DFT results

Formula & Symmetry & Case & Method & Remark & Calculated band gap [eV] & measured \\
\hline
LaThN2I & P21/m & at 3 GPa & DFT-HSE06 & - & 2.86 & - \\
FrBaF$_{3}$ & R3c & - & r2SCAN+SOC & - & 5.98 & - \\
scheelite-type barium tungstate & I4$_{1}$/a & -3% biaxial strain parallel to (001) & GW (G₀W₀@HSE06) & - & 7.54 & - \\
CaBiS$_{2}$Br & C2/m & +1% biaxial strain parallel to (010) & DFT-HSE06 & - & 2.74 & - \\
Cu2InScSe3S & P1 & on the lattice of Cu2InAlSe3S & rSCAN & - & 1.34 & - \\
CaRuO$_{4}$ & I4$_{1}$/a & +0.5% biaxial strain parallel to (001) & DFT-PBEsol & doubtful: the gap is so narrow that the bands may be crossed or inverted & 0.11 & - \\
AgTeF$_{6}$ & Fm$\bar{3}$m & - & rSCAN & - & 0.00 & - \\
ScZrRuRh & P4mm & - & r2SCAN+rVV10 & - & 0.00 & - \\
Sr$_{2}$HgO$_{2}$Cl$_{2}$ & C2/m & +1% biaxial strain in (001), no Poisson relaxation & DFT-HSE06 & - & 4.93 & - \\
K$_{2}$ScInO$_{4}$ & P2/m & - & DD-RSH-CAM+SOC & - & 6.05 & - \\
Cd$_{3}$HgTe$_{4}$ & R3m & uniaxial strain ∥ [1$\bar{1}$00]: +1.5% & AM05 & doubtful: the gap is so narrow that the bands may be crossed or inverted & 0.07 & Cd0.75Hg0.25Te (alloy, F-43m): optical gap 1.15 eV (film, electrodeposited as x = 0.72, annealed at 300 C with Hg loss, optical absorption) \\
Cu$_{2}$GeSSe$_{2}$ & Cmc2$_{1}$ & +2.4% biaxial strain in (010), no Poisson relaxation & B3LYP & - & 1.02 & - \\
TiIrGe & P$\bar{6}$m2 & uniaxial [0001] strain of +1.5%, laterally clamped & DFT-HSE06 & - & 0.00 & unstrained TiIrGe (Pnma): band gap 0 eV (a metal, no gap) \\
ZnPInS$_{4}$ & Imma & - & DFT-PBEsol & - & 0.62 & - \\
BeCd2ZnTe4 & I-4 & - & DFT-HSE06 & - & 2.24 & - \\
InAl$_{3}$P$_{2}$Sb$_{2}$ & Amm2 & - & DFT-PBEsol & - & 0.22 & - \\
LaNiSb$_{2}$ & P4/nmm & +1% biaxial strain parallel to (110) & DFT (LDA) & - & 0.00 & - \\
RaAl2Br6 & R3 & on the lattice of RaGa2Br6 & HSE06+D3(BJ) & - & 4.29 & - \\
In$_{2}$Ga$_{3}$Ge & Pm & - & HISS & - & 0.00 & - \\
NbCo$_{2}$Cu & P4/mmm & - & DFT-HSE06 & - & 0.00 & - \\
RbKAuAs & Ama2 & - & DFT-HSE06 & - & 1.66 & - \\
Pb$_{3}$Sn$_{2}$SeTe$_{4}$ & R$\bar{3}$m & - & DFT-r2SCAN & - & 0.55 & - \\
Cu2CdGeSSe3 & Cm & at 2 GPa & DFT-HSE06 & - & 1.16 & - \\
Zn3Cd3Se2Te4 & P3m1 & - & TASK & - & 1.22 & - \\